V2Al3 in P-1 / hybrid DFT (HSE06) / average DOS within approximately ±0.4 eV of the Fermi level 0.242 states/eV per atom
ordered Ta1.5Nb0.5Ru in Amm2, no. 38 / DFT (r2SCAN) / average DOS within approximately ±0.4 eV of the Fermi level 0.790 states/eV per atom / max. Γ phonon freq. (computed cell) 231.5 cm^-1 / Ta2Ru–Nb2Ru mixing energy (I4/mmm endmembers as reference) -1.218 meV atom⁻¹
La3In2 in Immm, no. 71 / rev-vdW-DF2 / average DOS within approximately ±0.4 eV of the Fermi level 1.055 states/eV per atom
La2YFeRu2Si6 in C2, no. 5 / SG4 / average DOS within approximately ±0.4 eV of the Fermi level 0.636 states/eV per atom / La2YFe3Si6–La2YRu3Si6 mixing energy (C2/m endmembers as reference) -1.288 meV atom⁻¹
HfZrTi2Ge2Si6 in C2, no. 5 / DFT (PBEsol) / average DOS within approximately ±0.4 eV of the Fermi level 0.349 states/eV per atom / shear modulus (VRH average) 106.0 GPa / polycrystalline Young's modulus (Hill) 254.2 GPa / max. Γ phonon freq. (computed cell) 394.1 cm^-1 / HfTiGeSi3–ZrTiGeSi3 mixing energy (C2 endmembers as reference) 0.059 meV atom⁻¹ / polycrystalline Poisson's ratio ν (Hill average) 0.199
dicobalt boride (Co2B) in I4/mcm, no. 140 / MS-B86bl / average DOS within approximately ±0.4 eV of the Fermi level 0.662 states/eV per atom / spin polarization ratio near the Fermi energy -47.03 % / maximum local spin moment 1.316 Bohr magnetons [experimental value: ordered moment 0.8 μB (tetragonal CuAl2-type, for Co)]
ScGa2 in P2_1/m, no. 11 / DFT (r2SCAN) / average DOS within approximately ±0.4 eV of the Fermi level 0.531 states/eV per atom / max. Γ phonon freq. (computed cell) 275.0 cm^-1
Mg4Sc4ZnCu in Cmmm, no. 65 / hybrid DFT (HSE06) / average DOS within approximately ±0.4 eV of the Fermi level 0.607 states/eV per atom / shear modulus (VRH average) 35.34 GPa / polycrystalline Young's modulus (Hill) 87.51 GPa / max. Γ phonon freq. (computed cell) 264.6 cm^-1 / polycrystalline Poisson's ratio ν (Hill average) 0.238 / polycrystalline longitudinal elastic wave velocity vl 5.690 km s⁻¹
Ti3Al3Si2C4 in P-3m1 / AM05 / average DOS within approximately ±0.4 eV of the Fermi level 0.274 states/eV per atom
Sc3IrPt2 in C2/m, no. 12 / BEEF-vdW (remark: doubtful: the cells may differ in a second way, such as a distortion that only some of them made, so their differences needn't come from the stated change) / average DOS within approximately ±0.4 eV of the Fermi level 0.596 states/eV per atom
LuNi2Ge2 in Fmmm, no. 69 / hybrid DFT (HSE06) / average DOS within approximately ±0.4 eV of the Fermi level 0.419 states/eV per atom / max. Γ phonon freq. (computed cell) 266.7 cm^-1
NbMo3S8 in R3m, no. 160 / rMS-RPBEl / average DOS within approximately ±0.4 eV of the Fermi level 0.321 states/eV per atom
SrAgAl2Si in Imm2, no. 44 / hybrid DFT (HSE06) / average DOS within approximately ±0.4 eV of the Fermi level 0.190 states/eV per atom
Sr4Pd4Sb3As in Imm2 / r2SCAN+rVV10 (remark: doubtful) / average DOS within approximately ±0.4 eV of the Fermi level 0.612 states/eV per atom
HfCo2Al in I4/mmm, no. 139 / DFT (r2SCAN) / average DOS within approximately ±0.4 eV of the Fermi level 0.354 states/eV per atom / spin polarization ratio near the Fermi energy 74.80 % / maximum local spin moment 0.767 Bohr magnetons
Si3C in P3m1, at 6 GPa / DFT (r2SCAN) / average DOS within approximately ±0.4 eV of the Fermi level 0.186 states/eV per atom
Ti4AlSb in P-1 / AM05 / average DOS within approximately ±0.4 eV of the Fermi level 0.927 states/eV per atom
TaGa in P2_1/m, no. 11 / optPBE-vdW / average DOS within approximately ±0.4 eV of the Fermi level 0.278 states/eV per atom
VZr3Ti2N6 in P-3m1, no. 164, lattice parameters set to HfZr3Ti2N6 values / hybrid DFT (HSE06) / average DOS within approximately ±0.4 eV of the Fermi level 0.385 states/eV per atom
V2TiWS8 in Pmm2 / HSE06+D3(BJ) / average DOS within approximately ±0.4 eV of the Fermi level 0.142 states/eV per atom / spin polarization ratio near the Fermi energy 26.22 % / maximum local spin moment 0.929 Bohr magnetons
ditantalum nitride (Ta2N) in P-31m, no. 162 / DFT (PBEsol) / average DOS within approximately ±0.4 eV of the Fermi level 0.368 states/eV per atom
WC-type MoN in P-6m2 / DFT (r2SCAN) / average DOS within approximately ±0.4 eV of the Fermi level 0.542 states/eV per atom
La2Pd4Pt3AuAg2 in Pm, no. 6 / DFT (r2SCAN) / average DOS within approximately ±0.4 eV of the Fermi level 0.588 states/eV per atom / max. Γ phonon freq. (computed cell) 250.2 cm^-1 / LaPd2Pt2Ag–LaPd2Au2Ag mixing energy (Imm2 endmembers as reference) 2.405 meV atom⁻¹
PdAu4In in P-1, no. 2 / BEEF-vdW / average DOS within approximately ±0.4 eV of the Fermi level 0.338 states/eV per atom
Hf2TiPt9 in P-3m1 / DFT (r2SCAN) / average DOS within approximately ±0.4 eV of the Fermi level 0.424 states/eV per atom
In3GaAs2NSb in Cm, no. 8 / rVV10 / average DOS within approximately ±0.4 eV of the Fermi level 0.208 states/eV per atom
Zr3Co4Ge4 in Immm, no. 71, -2.4% biaxial strain parallel to (001), zero out-of-plane strain / DFT (r2SCAN) / average DOS within approximately ±0.4 eV of the Fermi level 0.629 states/eV per atom / energy relative to the unstrained structure 23.41 meV atom⁻¹ / average in-plane normal stress (+ tensile, − compressive) -11.32 GPa
Ni6SnSb in P-6m2, no. 187 / optPBE-vdW / average DOS within approximately ±0.4 eV of the Fermi level 0.852 states/eV per atom / shear modulus (VRH average) 57.85 GPa / polycrystalline Young's modulus (Hill) 154.6 GPa / max. Γ phonon freq. (computed cell) 245.8 cm^-1 / Ni3Sn–Ni3Sb mixing energy (P63/mmc endmembers as reference) -3.119 meV atom⁻¹ / polycrystalline Poisson's ratio ν (Hill average) 0.336
Y6C2NO3 in C2/m, at 6 GPa / DFT (LDA) / average DOS within approximately ±0.4 eV of the Fermi level 0.134 states/eV per atom
HfPtZn in P-62m / DFT (PBEsol) / average DOS within approximately ±0.4 eV of the Fermi level 0.578 states/eV per atom / max. Γ phonon freq. (computed cell) 209.2 cm^-1
MgCdInBi in Pmmm, no. 47 / LDA (VWN) / average DOS within approximately ±0.4 eV of the Fermi level 0.410 states/eV per atom
Pt2ZnB in Imma, no. 74 / DFT (r2SCAN) / average DOS within approximately ±0.4 eV of the Fermi level 0.244 states/eV per atom